Calculations on YSi2 (P6/mmm) with vdW-DF2 yield an average volume per atom of 21 Å3/atom. In experiments on it, the volume is 17.71 Å³/atom (diffraction).
With PBE, we obtain for HfSiO4 (P-4m2) a calculated direct band gap of 2.499 eV.